Simulation summary

According to DFT (r2SCAN), orthorhombic Ti2Pd3NiGe3 in Amm2 has a volume of 15.1 Å³/atom.
At the DFT-PBEsol level, L10 PtNi in P4/mmm shows a density of states within about 0.4 eV of the Fermi level of 1.524 states/eV per atom, a spin polarisation near the Fermi level of -30.84 % and a largest spin moment on one atom of 0.674 μB. Measurements on Ni0.5Pt0.5 (alloy, Fm-3m) find an ordered moment of 0.28 μB (for Ni, magnetic diffuse neutron scattering).
According to DFT-PBEsol, tetragonal Zr4AuCu in I422 has a volume of 19.5 Å³/atom.
According to DFT-PBEsol, orthorhombic Rh2PbAs in Pmc21 has a calculated band gap of 0.00 eV.
At the DFT (r2SCAN) level, tetragonal OsAl2B2 in P4/mbm shows a bulk modulus of 239 GPa.
According to mTASK, rhombohedral NaScO2 in R-3m has an electron effective mass of 0.63 m_e.
At the DFT (r2SCAN) level, tetragonal Mg4Pt3In in P4/mmm shows a lattice constant a of 4.218 Å, a lattice constant c of 7.569 Å, a density of 9.832 g/cm³ and a mean distance to the nearest neighbour of 2.777 Å.
At the PET-OMAD-S (machine-learned potential) level, cubic Pt7Si in Fm-3m shows a lowest optical phonon at the zone centre (negative if imaginary) of -124.5 cm⁻¹.
According to r2SCAN+D3(BJ), trigonal FeNiSe in P-3m1 has a formation energy of -0.16 eV/atom.
According to PBEsol+DMFT, trigonal ZrTi2Pt3Si3 in P3m1 (under biaxial strain of -2% in the (0001) plane) has a largest lasting moment of a d shell in the paramagnet of 0.000 μB and a largest instantaneous moment of a d shell of 1.575 μB.
According to SG4, Mg2SnS4 in I-42m has an elastic constant C13 of 25.64 GPa, an elastic constant C33 of 34.19 GPa, an elastic constant C44 of 21.34 GPa, a Poisson's ratio (Hill average) of 0.315, a longitudinal speed of sound in a polycrystal of 3.869 km/s and a transverse speed of sound in a polycrystal of 2.010 km/s.
At the hybrid DFT (HSE06) level, monoclinic La4PdO7 in C2/m (under uniaxial strain of +1% in the [001] direction) shows a calculated smallest direct gap of 2.600 eV, an energy relative to the unstrained cell of 0.483 meV/atom and a uniaxial stress, positive in tension of 1.173 GPa.
At the rev-vdW-DF2 level, MgIn2Se4 in I-4 shows an energy relative to the R-3m structure of 3.03 meV/atom.
At the DFT-PBEsol level, rhombohedral RbScO2 in R-3m shows a lattice constant a of 3.240 Å, a lattice constant c of 19.05 Å, a density of 4.672 g/cm³ and a mean distance to the nearest neighbour of 2.321 Å. As measured, RbScO2 (R-3m) has a = 3.25, c = 19.2 Å (α, α-NaFeO2 type, powder).
According to TM, D022 VPt3 (antiferromagnetic order between adjacent (001) planes) has a magnetic moment of 0.00 μB/atom. As measured, VPt3 (I4/mmm) has a saturation moment per atom of 0.025 μB (4.2 K, high-field magnetization to 150 kOe).
According to DFT-PBEsol, cubic MgZrIrAl in F-43m has a hole mass (harmonic mean over directions) of 0.618 m_e, a shear modulus (Hill average) of 64.80 GPa, a Young's modulus (Hill average) of 170.0 GPa, an elastic constant C11 of 194.5 GPa and an elastic constant C12 of 128.7 GPa.